Within G₀W₀@HSE06, monoclinic Ag2GeHgS3Te (Cm) (start: HSE06) is found to have a minimum direct energy gap Eg from HSE06-based G₀W₀ of 1.12 eV and a smallest vertical gap relative to the band gap Eg, both from HSE06-based G₀W₀ of 0.06 eV.
Within G₀W₀@HSE06, rhombohedral Al2B2BaO7 (R32) (start: HSE06) is found to have a minimum direct energy gap Eg from HSE06-based G₀W₀ of 8.50 eV and a smallest vertical gap relative to the band gap Eg, both from HSE06-based G₀W₀ of 0.02 eV. Experimentally, it has an optical gap of 6.19 eV.
Within G₀W₀@HSE06, monoclinic SSe2Zr (P2_1/m) (start: HSE06) is found to have a minimum direct energy gap Eg from HSE06-based G₀W₀ of 1.53 eV and a smallest vertical gap relative to the band gap Eg, both from HSE06-based G₀W₀ of 0.08 eV.
Within G₀W₀@HSE06, monoclinic Ag2Se3SnTeZn (Cm) (start: HSE06) is found to have a minimum direct energy gap Eg from HSE06-based G₀W₀ of 0.76 eV and a smallest vertical gap relative to the band gap Eg, both from HSE06-based G₀W₀ of 0.00 eV.
CaGa2O4 (P21/c) (start: HSE06) was studied in G₀W₀@HSE06, where its minimum direct energy gap Eg from HSE06-based G₀W₀ equals 6.29 eV and its smallest vertical gap relative to the band gap Eg, both from HSE06-based G₀W₀ equals 0.00 eV.